First-principles data

Q: What does DFT-HSE06 give for ordered InP$_{0.5}$Sb$_{0.5}$ (C2)?
A: The calculated smallest direct gap is 0.567 eV.

Task: estimate the DFT-r2SCAN result for the Ca$_4$PdIn(001) surface (C2/c) (film thickness 11.2 Å).
Answer: density of states within about 0.2 eV of the Fermi level 0.556 states/eV per atom

Task: estimate the r2SCAN+SOC result for Hf$_2$V$_2$C$_3$ (C2/m).
Answer: density of states within about 0.4 eV of the Fermi level 0.392 states/eV per atom

Task: estimate the r2SCAN+rVV10 result for Ir$_4$YBiO$_{12}$ (C2/m) (remark: doubtful: it includes the strain energy of another functional's geometry).
Answer: energy of formation -1.33 eV per atom

Task: estimate the DFT (LDA) result for a Sn-on-P substitution in Sr$_3$Ca$_3$As$_4$P$_2$ (P$\bar{6}$2m) (1/6 substitution) (remark: doubtful).
Answer: net spin moment of the cell 0.002 μB and largest spin moment on one atom 0.000 μB

Task: estimate the GAM result for a Nb-on-Ta substitution in TaNi$_3$ (P6$_3$/mmc) (1/6 substitution).
Answer: density of states within about 0.4 eV of the Fermi level 0.647 states/eV per atom

Task: estimate the HSE12s result for the KHI$_2$(100) surface (I4/mcm) (film thickness 7.9 Å) (remark: doubtful: it includes the strain energy of another functional's geometry).
Answer: surface energy 0.02 J/m²

Task: estimate the DFT-r2SCAN result for a Ta-on-Zr substitution (12-fold site) in Zr$_6$SiSb$_2$ (P31m) (1/18 substitution).
Answer: substitution energy 0.97 eV

Task: estimate the DFT (LDA) result for Fe$_2$Pd$_8$Al (C2/m).
Answer: calculated band gap 0.00 eV

Q: What does PET-OMat-S (machine-learned potential) give for Y$_2$CrCo$_2$Al (C2/m)?
A: The shear modulus (Hill average) is 32.95 GPa, the Young's modulus (Hill average) is 87.43 GPa, the highest zone-centre vibration of the computed cell is 323.5 cm⁻¹, the Poisson's ratio (Hill average) is 0.327, the longitudinal speed of sound in a polycrystal is 4.570 km/s and the transverse speed of sound in a polycrystal is 2.319 km/s.

Task: estimate the rev-vdW-DF2 result for the (11-20) surface of CsIBr2 (R-3m) (9.6 Å film) (remark: doubtful: it includes the strain energy of another functional's geometry).
Answer: surface energy 0.16 J/m²

Measurements on UPd2Ge2 (I4/mmm) find an ordered moment of 2 μB (ThCr2Si2 type, for U).
Q: What does DFT (LDA) give for UPd₂Ge₂ (I4/mmm) (remark: not the ground state)?
A: The density of states within about 0.2 eV of the Fermi level is 1.992 states/eV per atom, the spin polarisation near the Fermi level is 62.04 % and the largest spin moment on one atom is 1.949 μB.

Task: estimate the DFT-r2SCAN result for a Ge-on-C substitution (next to 4 Si) in TiSi$_4$C$_5$ (Imm2) (1/25 substitution).
Answer: substitution energy 3.40 eV

Q: What does DFT-PBEsol give for neutral Ti on the Cu site in CuTiO$_3$ (P$\bar{1}$) (periodic cell with 30 atoms) (remark: doubtful)?
A: The net spin moment of the cell is 0.418 μB and the largest spin moment on one atom is 0.384 μB.

Task: estimate the r2SCAN+rVV10 result for the Sr$_2$IrNiO$_6$(100) surface (I4/m) (film thickness 8.2 Å).
Answer: work function 5.06 eV

Q: What does HSE12s give for the PdNiGe(10$\bar{1}$0) surface (P$\bar{6}$2m) (film thickness 10.8 Å)?
A: The work function is 4.61 eV.

Q: What does DFT-HSE06 give for the LaAuO(11$\bar{2}$0) surface (R$\bar{3}$m) (film thickness 4.1 Å)?
A: The mean distance to the nearest neighbour is 2.443 Å, the distance between the film's outermost nuclei is 2.211 Å and the shortest distance between two atoms is 2.216 Å.

Task: estimate the DFT-r2SCAN result for V$_5$Ru (Cmmm).
Answer: energy of formation -0.25 eV per atom

Q: What does optB88-vdW give for neutral Ni on the Pd site in Sr$_6$PdNi (P$\bar{3}$1c) (periodic cell with 32 atoms) (remark: doubtful)?
A: The net spin moment of the cell is 0.106 μB and the largest spin moment on one atom is 0.004 μB.

Q: What does DFT-HSE06 give for a two-dimensional structure of Ca$_2$MnI$_6$?
A: The electron affinity is 2.77 eV.

As measured, Cs2MgCl4 (Pnma) has a volume of 34.72 Å³/atom (diffraction).
Task: estimate the DFT-HSE06 result for Cs$_2$MgCl$_4$ (I4/mmm).
Answer: volume 31.9 Å³ per atom

Q: What does DFT-PBEsol give for a Cu-on-Co substitution in Nb$_2$Cr$_3$Co (R$\bar{3}$m) (1/4 substitution)?
A: The density of states within about 0.4 eV of the Fermi level is 1.234 states/eV per atom.

Task: estimate the mBEEF result for a Nb-on-Ti substitution (3-fold site) in Ti$_4$GaC$_3$ MAX phase (doped with 12.5% niobium).
Answer: density of states within about 0.4 eV of the Fermi level 0.278 states/eV per atom

Q: What does DFT-PBEsol give for a neutral Mn-on-Pd antisite (site 1 of 4) in MnPd9Ni2 (P4/mmm) (48-atom cell, from the pure elements)?
A: The defect formation energy is 0.20 eV.

Q: What does DFT-PBEsol give for Ni substituting for Zn in VZn3Ga3 (R-3m) (1 in 12)?
A: The density of states within about 0.4 eV of the Fermi level is 0.279 states/eV per atom.

Q: What does DFT (LDA) give for a Fe-on-Pt substitution (site 1 of 3) in Pt$_3$Si (C2/m) (doped with 16.7% iron)?
A: The density of states within about 0.4 eV of the Fermi level is 0.626 states/eV per atom, the spin polarisation near the Fermi level is -34.43 %, the net spin moment of the cell is 2 μB and the largest spin moment on one atom is 1.817 μB.

Q: What does DFT (LDA) give for a two-dimensional structure of HgTeSe$_2$ (C2/m) (layer count 5)?
A: The cleavage energy is 0.51 J/m².

Q: What does DFT-r2SCAN give for the La$_3$PtTe$_2$(100) surface (I4/mmm) (film thickness 8.9 Å)?
A: The work function is 2.99 eV.

Q: What does BEEF-vdW give for the TaV$_2$Co$_5$(100) surface (I4/mmm) (film thickness 3.6 Å)?
A: The work function is 4.53 eV.

Task: estimate the DFT (LDA) result for the (110) surface of MgScRhZn (F-43m) (11.3 Å film).
Answer: work function 3.47 eV

Task: estimate the SOGGA result for a neutral In vacancy (site 2 of 2) in ordered MgIn$_{0.8}$Ga$_{0.2}$ (P4/mmm) (40-atom cell, chemical potentials of the pure elements) (remark: doubtful: it includes the strain energy of another functional's geometry).
Answer: defect formation energy 1.12 eV

Task: estimate the DFT-HSE06 result for a neutral Rh vacancy in KSrRhH$_6$ (F$\bar{4}$3m) (periodic cell with 36 atoms).
Answer: calculated widest gap near the Fermi level 2.766 eV and calculated gap between filled and empty levels 0.000 eV